tetragonal CsPb₂Br₅ by HSE => isotropic shear modulus 7.15 GPa, Young's modulus of a randomly oriented polycrystal 17.8 GPa, effective isotropic Poisson ratio 0.242, single-crystal elastic constant C11 25.4 GPa, single-crystal elastic constant C12 15.3 GPa, single-crystal elastic constant C13 5.3 GPa
Ba₃P₃O₁₀Cl in Pca2₁ by optB88-vdW => lattice constant a 14.247 Å, lattice parameter b 5.595 Å, lattice parameter c 14.214 Å [observed: a = 14.277, b = 5.597, c = 14.159 Å (293 K, diffraction, on the paper's own axes)]
TiOCl in Pmmn by PBE+D3 => single-crystal elastic constant C33 30.3 GPa, single-crystal elastic constant C44 16.4 GPa, single-crystal elastic constant C66 45.4 GPa
Cs₂AgBiBr₆ double perovskite by revPBE (remark: the highest of several) => LO(Γ) frequency 150 cm⁻¹
BiSeI in Pnma by optB86b-vdW => calculated band gap 1.41 eV [observed: optical gap 1.28 eV (optical absorption)]
chalcopyrite AgInTe₂ by vdW-DF2 => ΔEf -0.30 eV/atom [observed: formation enthalpy -115 kJ/mol (at 298 K, by electromotive force measurements)]
gupeiite (Fe₃Si) by GGA-PBEsol => single-crystal elastic constant C33 303 GPa, single-crystal elastic constant C44 162 GPa, single-crystal elastic constant C66 162 GPa [observed: C44 135 GPa (single crystal, 293 K, ultrasonic)]
L12 LuPt₃ in Pm3̄m by BEEF-vdW, with its ensemble's spread => ΔEf -1.02 eV/atom
skutterudite CoAs3 in Im-3 by GGA-PBEsol => ΔEf -0.35 eV/atom
KPb2Cl5 in P21/c by revPBE+D3 (remark: it relaxed far from the starting structure) => ΔEf -1.56 eV/atom
NaYbS₂ in R3̄m by rev-vdW-DF2 => m_spin(Yb) 0.49 Bohr magnetons
chalcopyrite CuGaTe₂ by r2SCAN+rVV10 => ΔEf -0.32 eV/atom [observed: formation enthalpy -168.2 kJ/mol, or -0.4358 eV/atom]